Computed values

At the PBE+D3(BJ) level, orthorhombic VMo<sub>2</sub>WS<sub>8</sub> (space group Pmm2) shows a volume per atom of 17.0 Å3/atom. At the MACE-MPA-0 (machine-learned potential) level, CoZnO3 (space group R-3) (+1% uniaxial strain along [0001]) shows an energy difference ΔE with respect to the unstrained lattice of 0.510 meV/atom and a uniaxial stress (tension positive) of 1.680 GPa. According to r2SCAN, Ti8CN3 (space group P2/m) has a minimum first-shell distance around Ti of 2.075 angstrom and a longest center-to-vertex distance in the Ti coordination polyhedron of 2.101 angstrom. At the PBE level, a 2D sheet of C (biaxially strained in plane by -1.5%) shows an energy difference ΔE with respect to the unstrained lattice of 15.65 meV/atom and an average in-plane stress (tensile positive) of -6.443 N/m. As measured, unstrained SiO2 (hexagonal, P3121) has a band gap of 8.9 eV (direct). According to GLLB-SC, high quartz (SiO<sub>2</sub>) (+0.8% equibiaxial strain in (10-10)) has a calculated band-gap energy of 9.52 eV. At the PBEsol level, TaGe (space group F-43m) (remark: doubtful: the cell is unstable against strain in DFT) shows an elastic modulus C<sub>11</sub> of 105.3 GPa, an elastic modulus C<sub>12</sub> of 94.20 GPa and an elastic modulus C<sub>44</sub> of -14.49 GPa. As measured, Co (cubic close-packed (fcc), nanocrystalline, Fm-3m) has an ordered moment of 1.8 μB (film, 21.6 nm, for Co, 300 K, SQUID magnetometry). At the AM05 level, Co (space group Fm-3m) shows an average DOS within approximately ±0.2 eV of the Fermi level of 1.116 states/eV per atom, an average electron speed at the Fermi level of 3.866 10⁵ m/s, a spin polarization near E<sub>F</sub> of -72.83 % and a maximum atom-resolved spin moment of 1.689 μ_B. At the PBE0@PBE level, monoclinic Pb<sub>6</sub>OS<sub>5</sub> (space group C2/m) shows a calculated band-gap energy of 1.20 eV. According to PBEsol, tetragonal In<sub>3</sub>P<sub>2</sub>As (space group I-4m2) has an elastic modulus C<sub>33</sub> of 88.61 GPa, an elastic modulus C<sub>44</sub> of 40.35 GPa, a Poisson's ratio (Voigt–Reuss–Hill average) of 0.292, a theoretical Vickers hardness (H<sub>v</sub>, empirical model) of 4.582 GPa, a polycrystalline longitudinal elastic wave velocity v<sub>l</sub> of 4.515 km s⁻¹ and a S-wave velocity of the polycrystalline material of 2.448 km s⁻¹. According to HSE06@PBE, a 2D sheet of MoWSe<sub>3</sub>Te (uniaxially strained by -1.5% along a shortest lattice vector) has a calculated minimum direct energy gap of 1.882 eV. Measurements on NaOH (P21/m) find a volume of 10.98 Å³/atom (diffraction). According to SevenNet-0 (machine-learned potential), monoclinic NaOH (space group P2<sub>1</sub>/m) has a volume per atom of 11.3 Å3/atom. At the GLLB-SC level, monoclinic SnGe<sub>2</sub>Si<sub>3</sub>N<sub>8</sub> (space group C2/m) shows a calculated minimum direct energy gap of 2.855 eV. In the lab, SnO2 (P42/mnm) shows a volume of 11.97 Å³/atom (diffraction). According to rigid-ion Morse (force field), rutile SnO<sub>2</sub> has a volume per atom of 12.0 Å3/atom. According to r2SCAN, tetragonal HfSiSe (space group P4/nmm) (-2% equibiaxial strain in (001)) (remark: doubtful: it relaxed to a cell whose proportions differ from the given one's by over 8%) has an energy difference ΔE with respect to the unstrained lattice of -5.963 meV/atom and a ⟨σ<sub>∥</sub>⟩ (tension positive) of 0.363 GPa. At the HSE06 level, MgZn7S6Se2 (space group P3m1) (-3% biaxial strain in the (0001) plane) shows a calculated band-gap energy of 2.67 eV. At the MACE-MPA-0 (machine-learned potential) level, monoclinic Zn<sub>4</sub>CdO<sub>5</sub> (space group Cm) shows an E<sub>form</sub> of -1.47 eV/atom.